Simulation summary

| Formula | Symmetry | Case | Functional | Remark | Result | experiment |
|---|---|---|---|---|---|---|
| monoclinic IrRuY4 | No. 14 | Mössbauer signal from 193Ir nuclei | r2SCAN | - | quadrupolar splitting for Ir -2.47 mm/s; V_zz(Ir) -16.0 ×10²¹ V/m²; EFG asymmetry parameter η at the Ir site 0.14 | - |
| orthorhombic BiAu2Ca2 | No. 65 | - | r2SCAN+rVV10 | - | luminous transmittance of a 10 nm thick film 44 % | - |
| ErPdBi | F-43m | - | r2SCAN0 | - | ΔE_f -1.24 eV atom⁻¹ | - |
| tetragonal In7AuLa2 | No. 99 | Mössbauer signal from 197Au nuclei | r2SCAN | - | quadrupolar splitting for Au -0.03 mm/s; V_zz(Au) -0.27 ×10²¹ V/m²; EFG asymmetry parameter η at the Au site 0.00 | - |
| orthorhombic CoRbF3 | No. 63 | - | r2SCAN+U shifted to the HSE06 gap | - | refractive index in the long-wavelength limit 1.52; high-frequency dielectric constant 2.31; index of refraction at 589 nm 1.53; Δn(λ → ∞) 0.005; birefringence (λ = 589 nm) 0.005; Abbe number V_d 76 | CoRbF3 (Pm-3m): refractive index 1.504 (powder, at 589 nm, grain immersion), electronic permittivity 2.18 (infrared reflectivity fit) |
| V6Fe5Ni | Immm | - | r2SCAN + SOC | - | m_L(Ni) with spins along the a direction 0.028 μ_B | - |
| hexagonal AgSrP | No. 194 | - | GW (G0W0 from r2SCAN) | - | calculated VBM–CBM gap 0.95 eV | - |
| Mg4AuBi | P4/mmm | - | r2SCAN | - | Au NQCC (absolute value) 205 MHz; highest NQR transition frequency for Au 102 MHz | - |
| tetragonal Tc2BaF11 | No. 140 | - | r2SCAN | - | net magnetic moment μ 0.00 μ_B/atom | - |
| AlSb0.6875P0.3125/AlSb interface, pseudomorphic on InAs(001) | - | - | HSE06 + SOC | the electron barrier from the first layer into the second and hole barrier from the first layer into the second missed their lab checks | barrier height for electrons going from the first layer to the second layer 0.306 eV | - |
| orthorhombic HgAcCsSe3 | No. 63 | - | r2SCAN+rVV10 | - | Hg NQCC (absolute value) 214 MHz; highest NQR transition frequency for Hg 108 MHz | - |
| tetragonal BeCu2SiTe4 | No. 121 | - | GW (G0W0 from r2SCAN) | - | calculated VBM–CBM gap 0.96 eV | - |
| F-43m BeSe(110) on P3121 GeO2(10-10) | - | - | r2SCAN+rVV10 with HSE06 band edges | - | barrier height for holes going from the film to the substrate 3.23 eV; barrier height for electrons going from the substrate to the film 1.13 eV | - |
| hexagonal Sn2Ga3FeSc3 | No. 189 | - | r2SCAN + SOC | - | μ_orb of Sc (spins ∥ c) -0.006 μ_B; μ_orb of Fe (spins ∥ c) 0.041 μ_B; m_L(Fe) with spins along the a direction 0.038 μ_B | - |
| Y2AuZn3Al4 | P-4m2 | - | r2SCAN | - | V_zz(Au) -12.9 ×10²¹ V/m²; EFG asymmetry parameter η at the Au site 0.00; Au NQCC (absolute value) 171 MHz; highest NQR transition frequency for Au 85.5 MHz | - |
| HoPt3 | Pm-3m | - | PBE0 | - | ΔE_f -1.17 eV atom⁻¹ | - |